Within DFT (r2SCAN), Ba3CaTe2Se2 [Ima2] is found to have a volume per atom of 37.5 Å^3/atom.
Within hybrid DFT (HSE06), tetragonal TiCaO$_{3}$ is found to have a volume per atom of 11.1 Å^3/atom. As measured, it has a volume of 11.76 Å³/atom (298 K, diffraction).
HfCa$_{3}$Sr$_{3}$O$_{8}$ [C2/m, No. 12] (uniaxially strained by +2% along [001]) was studied in DFT (r2SCAN), where its volume per atom equals 16.2 Å^3/atom.
Sn$_{3}$Pb$_{4}$S$_{7}$ [Imm2, No. 44] was studied in AM05 (remark: doubtful: it includes the strain energy of another functional's geometry), where its formation enthalpy equals -0.53 eV/atom.